| crystal | space group | case | experimental value | method | remark | result |
|---|---|---|---|---|---|---|
| monoclinic PtP2SnSe6 | C2 | uniaxial [001] strain of +1% | - | DFT (PBE) | - | conduction-band effective mass 0.54 m_0 |
| hexagonal AgAu3InBi | P-6m2 | - | - | DFT-LDA | - | DOS within ~0.2 eV of EF 0.364 states/eV per atom |
| trigonal TiMoS2Se2 | P3m1 | uniaxial [11-20] strain of +0.5% | - | GFN1-xTB (tight binding) | doubtful: it relaxed to a cell whose proportions differ from the given one's by over 8% | average volume per atom 18.7 A^3/atom |
| monoclinic Pb4Cd4S7Se | Cm | uniaxial [001] strain of +2.4% | - | PBE0@PBE | - | computed band gap 2.65 eV |
| rhombohedral Mg2CdZn3O6 | R3 | - | - | DFT (PBEsol) | - | ΔEf -1.78 eV atom⁻¹ |
| tetragonal Al3FeCo2Ni2 | I4mm | uniaxial [100] strain of +0.8% | - | DFT (PBE) | - | DOS within ~0.2 eV of EF 0.476 states/eV per atom; spin polarisation in the vicinity of the Fermi level -12.89 %; largest single-site spin moment (m_max) 2.774 Bohr magnetons |
| CaZn2P2 | P-3m1 | -0.75% biaxial strain in the (11-20) plane | - | DFT (PBEsol) | - | perpendicular strain ε⊥ along the (11-20) normal 0.371 % |
| tetragonal ordered Hf0.5Zr0.5Se2 | P-4m2 | - | - | DFT (PBEsol) | doubtful: the gap is so narrow that the bands may be crossed or inverted | computed band gap 0.12 eV |
| Cr2Tl | I4/mmm | - | - | DFT (PBEsol) | - | average volume per atom 14.6 A^3/atom |
| tetragonal ordered Al0.5Ga0.5P | P-4m2 | - | - | r2SCAN meta-GGA | - | average volume per atom 20.6 A^3/atom |
| Ge3Si | P-4m2 | -3% biaxial strain in the (100) plane, other dimensions held | - | GFN1-xTB (tight binding) | without LO-TO splitting | maximum zone-center phonon frequency (no LO-TO splitting) 367 cm^-1 |
| GaSe (gallium selenide) | - | freestanding sheet | - | DFT (PBEsol) | - | E_vac − E_VBM 5.88 eV |
| orthorhombic Cs2MnTe2 | Ibam | - | - | r2SCAN meta-GGA | - | largest single-site spin moment (m_max) 4.391 Bohr magnetons |
| rutile hafnia | P4_2/mnm | - | HfO2 (P21/c): volume 11.53 Å³/atom (diffraction) | DFT (PBEsol) | - | average volume per atom 12.3 A^3/atom |
| TiNbN2 | P2/m | +1.6% biaxial strain in the (001) plane, other dimensions held | - | DFT (PBEsol) | - | DOS within ~0.4 eV of EF 0.436 states/eV per atom |
| rhombohedral Ba2LaTaO6 | R-3 | - | - | HSE06@PBE | - | computed band gap 5.36 eV |